ScZrTaO6 (P-31c) by PBEsol => elastic stiffness c13 112.4 GPa, elastic stiffness c33 194.1 GPa, elastic stiffness c44 91.55 GPa, VRH Poisson's ratio 0.287, polycrystalline longitudinal sound velocity 6.795 km/s, polycrystalline shear wave velocity 3.715 km/s
filled skutterudite LaOs4As12, -2.4% uniaxial strain along [111] by PET-OMat-S (machine-learned potential) => mean atomic volume 18.7 Å³/atom
Al1 O4 W1 (C2/m, no. 12) by HSE06 => smallest first-neighbour distance of aluminum 1.886 Å, maximum first-shell Al–neighbour separation r_max 1.912 Å
Ca1 F6 Li1 Lu1 (P3, no. 143), +0.8% uniaxial strain along [1-100] by SG4 (remark: doubtful: the differences between the cells may be largely numerical noise or rounding) => conduction-band effective mass 0.55 mₑ
B1 Hf4 P3 (Pm-3m, no. 221), at 3 GPa by PBEsol => DOS within ~0.2 eV of EF 0.353 states/eV per atom
Al3 Ni1 Ti1 (P3m1, no. 156) by EAM (force field) (remark: without LO-TO splitting) => highest Γ-point phonon frequency 292 cm⁻¹
Mn1 P1 Pd5 (P4/mmm, no. 123), on the lattice of MnNi5P by PBEsol => magnetization M 0.60 μ_B/atom; vs observed: unstrained Mn1 P1 Pd5 (anti-CeCoIn5-type tetragonal, P4/mmm): saturation moment per atom = 0.5714 μB (powder, 2 K, isothermal magnetization)
Mn1 Ru2 Y2 (Immm, no. 71) by r2SCAN => ΔHf -0.31 eV atom⁻¹
Ga4 Ge1 S1 Te6 (P-3m1, no. 164) by r2SCAN+rVV10 => mean atomic volume 26.1 Å³/atom
Li2HgGeS2Se2 (Fmm2) by HSE06 => mean atomic volume 22.9 Å³/atom
antiperovskite Mn4N (Pm-3m) by r2SCAN+rVV10 => magnetization M 2.78 μ_B/atom; vs observed: saturation moment per atom = 0.228 μB (fcc)
Al6Se5S (P3m1), +3% biaxial strain in the (0001) plane, other dimensions held by DD-PBE0 => computed minimum vertical band gap 2.594 eV
Bi1 In1 O2 (C2/c, no. 15) by MACE-MPA-0 (machine-learned potential) => bulk modulus 102 GPa
Ge2 Mg1 Sc2 (P4/mbm, no. 127) by SCAN => DOS within ~0.2 eV of EF 0.301 states/eV per atom
C4N5Se3 (P-1), at 4.5 GPa by HSE06+D3(BJ) => computed energy band gap 0.00 eV
PuRuB4 (Cmmm) by HSE06 (remark: not the ground state) => magnetization M 0.84 μ_B/atom